First-principles data

When a (0001)-oriented TlHfSe2 surface (P-3m1, trigonal) is calculated with r²SCAN+rVV10, the WF is 2.7 eV. When a (001)-oriented Sc5GeTe4 surface (I4/m, tetragonal) is calculated with r²SCAN, the WF is 3.4 eV. When a (010)-oriented Nb4V2Si5 surface (Ibam, orthorhombic) is calculated with r²SCAN, the WF is 4.3 eV. When a (001)-oriented La3Si4 surface (Immm, orthorhombic) is calculated with r²SCAN, the WF is 2.3 eV. We ran r²SCAN on the (110) surface of La4CoNi (Pmc21) (no spin) and found that its WF is 2.7 eV. We ran r²SCAN on a (100)-oriented La12Ni6Pb surface (Im-3, cubic) (non-spin-polarized) and found that its WF is 2.8 eV. When a (10-1)-oriented CaCu4P2 surface (P21/c, monoclinic) is calculated with r²SCAN, the WF is 3.9 eV. We ran r²SCAN on a (100)-oriented A15 Nb3In surface and found that its WF is 3.9 eV. When a (171)-oriented Hf2CuSi4 surface (Cmcm, orthorhombic) is calculated with r²SCAN+rVV10, the WF is 4.5 eV. We ran r²SCAN+rVV10 on a (01-11)-oriented delta-Pd2Al3 surface and found that its WF is 4.5 eV. When a (110)-oriented YPt2B2C surface (I4/mmm, tetragonal) is calculated with r²SCAN, the WF is 4.4 eV. When a (211)-oriented MnCd surface (Pm-3m, cubic) is calculated with r²SCAN, the WF is 4.0 eV. We ran r²SCAN on the (30-32) surface of Hf2TaB6 (P6/mmm) and found that its WF is 4.1 eV. We ran r²SCAN on the (112) surface of Rh2TaGa (I4/mmm) and found that its WF is 4.5 eV. When a (105)-oriented GdCo2Ge2 surface (I4/mmm, tetragonal) is calculated with r²SCAN, the WF is 3.9 eV. We ran r²SCAN on a (105)-oriented HfTi2N3 surface (Immm, orthorhombic) and found that its WF is 2.6 eV. We ran r²SCAN+rVV10 on a (331)-oriented NbW3 surface (Fm-3m, cubic) and found that its WF is 4.4 eV. When a (01-12)-oriented Pr3Rh7Pd2 surface (R-3m, rhombohedral) is calculated with r²SCAN, the WF is 3.8 eV. We ran r²SCAN on a (11-23)-oriented Fe7Co surface (R-3m, rhombohedral) and found that its WF is 4.2 eV. We ran r²SCAN on the (10-11) surface of Zr2Fe3Si (P63/mmc) and found that its WF is 3.4 eV. When a (010)-oriented PtSn4 surface (Ccce, orthorhombic) is calculated with GGA-PBEsol, the WF is 4.2 eV. In experiments on PtSn4 (orthorhombic PtSn4, Ccce), the work function is 4.7 eV (film, (010) face, photoemission secondary electron cut-off). When a (011)-oriented Zr2Ni2Cu surface (Immm, orthorhombic) (non-spin-polarized) is calculated with r²SCAN, the WF is 3.6 eV. We ran r²SCAN+rVV10 on a (10-14)-oriented ScInTe2 surface (R-3m, rhombohedral) and found that its WF is 3.6 eV. When a (112)-oriented Ta5Ga3 surface (I4/mcm, tetragonal) is calculated with r²SCAN, the WF is 4.2 eV. We ran r²SCAN on the (112) surface of Ta2Ga3Al3 (P-4m2) and found that its WF is 4.4 eV. When the (112) surface of SrAg2Bi2 (P4/nmm) is calculated with GGA-PBEsol, the WF is 4.0 eV. We ran r²SCAN on the (110) surface of MnCoGa (I4mm) and found that its WF is 4.6 eV. When a (21-30)-oriented TbCd3 surface (P63/mmc, hexagonal) is calculated with r²SCAN, the WF is 4.0 eV. We ran r²SCAN+rVV10 on a (310)-oriented Y5CSe4 surface (I4/m, tetragonal) and found that its WF is 2.6 eV. When a (105)-oriented SrY2O2 surface (I4/mmm, tetragonal) is calculated with r²SCAN+rVV10, the WF is 3.0 eV. We ran r²SCAN on a (0001)-oriented Sr9Pb3N2 surface (P-3m1, trigonal) and found that its WF is 3.3 eV. We ran r²SCAN+rVV10 on a (221)-oriented AuCu3-type ThSn3 surface (Pm-3m, cubic) and found that its WF is 3.9 eV.